| Formula | Space group | System | measured | Theory | Remark | Result |
|---|---|---|---|---|---|---|
| monoclinic Li₂Ge₂Se₃ | No. 12 | - | - | DFT-LDA | - | cell volume per atom 21.7 Å³ per atom |
| monoclinic W₂SnS₅Te | No. 8 | - | - | r²SCAN+D3(BJ) | - | m_e* 1.29 m_e |
| orthorhombic MoCoPt₂ | No. 25 | up-down-up-down spin configuration | - | GGA-PBEsol | - | net spin moment 0.00 μB/atom |
| monoclinic VSnPtS₆ | No. 8 | - | - | HSE06+D3(BJ) | - | largest atomic spin magnetic moment 1.132 μB |
| tetragonal BaCrO₄ (barium chromate(VI)) | No. 88 | -1% [100] uniaxial strain | - | PET-MAD-S 1.6 (machine-learned potential) | - | strain-induced change in total energy 0.185 meV atom⁻¹; axial stress under uniaxial loading (tensile positive) -0.354 GPa |
| rock salt caesium fluoride | - | - | - | AM05 | - | orientationally averaged effective hole mass (harmonic average) 1.984 m_e |
| Heusler VFe₂Al | - | ε_biax = +1% in the (001) plane, all other strains zero | - | AM05 | - | density of electronic states g(E) within roughly 0.2 eV on either side of the Fermi level 0.121 states/eV per atom |
| tetragonal AgGa₂PSe₂ | No. 119 | (001)-plane biaxial strain: +0.5% | - | r²SCAN | - | strain-induced change in total energy 0.277 meV atom⁻¹; average in-plane stress (tensile positive) 0.440 GPa |
| V11Mo | Immm | - | - | HSE | doubtful: it includes the strain energy of another functional's geometry | E_f -0.03 eV/atom |
| hexagonal Cu₂Sn | No. 194 | - | - | MS-PBEl | - | E_f 0.13 eV/atom |
| hexagonal FeO (iron monoxide) | No. 194 | - | - | r²SCAN+SOC | - | computed E_g 0.00 eV |
| triclinic C₅H₁₀N₁₀O₂ | No. 2 | pressure: 1 GPa | - | rVV10 | - | computed minimum direct band gap 3.005 eV |
| Mg5PbSSe5 | R3 | - | - | GGA-PBEsol | - | cell volume per atom 27.0 Å³ per atom |
| cubic LuPo (lutetium polonide) | No. 225 | - | volume 29.20 Å³/atom (diffraction) | r²SCAN | - | cell volume per atom 30.0 Å³ per atom |
| Ba2YInAg2S2Se4 | C2/m | +1.5% uniaxial strain along [100], other dimensions held | - | GLLB-SC | - | computed E_g 1.58 eV |
| triclinic C₈H₂₄Cl₂AuN₄O₈ | No. 2 | - | - | r²SCAN+rVV10 | - | cell volume per atom 8.9 Å³ per atom |
| tetragonal CoAg₂Cu₂ | No. 139 | - | - | DFT-LDA | without LO-TO splitting | maximum zone-center phonon frequency (no LO-TO splitting) 261 1/cm |
| CoPtPd2 | I-4m2 | on the lattice of CoPtNi2 | - | HSE12 | - | largest atomic spin magnetic moment 2.428 μB |
| cubic FrKScAgCl₆ | No. 216 | - | - | PET-MAD-S 1.6 (machine-learned potential) | - | cell volume per atom 28.2 Å³ per atom |
| rhombohedral Li₃AgCl₄ | No. 160 | - | - | WC | - | cell volume per atom 21.7 Å³ per atom |
| orthorhombic HfTa₂NiSi₄ | No. 25 | pressure: 3 GPa | - | HSE | - | density of electronic states g(E) within roughly 0.2 eV on either side of the Fermi level 0.251 states/eV per atom |
| monoclinic Ag₂SbGaSe₄ | No. 5 | - | - | r²SCAN | - | length of lattice vector a 8.617 Å; unit-cell parameter b 12.01 Å; c lattice constant 6.093 Å; theoretical density 5.385 g/cm3; mean nearest-neighbour (NN) spacing 2.529 Å |
| orthorhombic KTlCdSnTe₄ | No. 23 | - | - | GGA-PBEsol | - | orientationally averaged effective hole mass (harmonic average) 0.594 m_e; G_Hill 13.56 GPa; VRH Young's modulus 33.97 GPa; Poisson's ratio ν_H in the Hill approximation 0.252; polycrystalline P-wave velocity 2.529 km s⁻¹ |
| cubic TiSiO₄ (titanium orthosilicate) | No. 216 | - | - | GGA-PBEsol | - | bulk modulus K 117 GPa |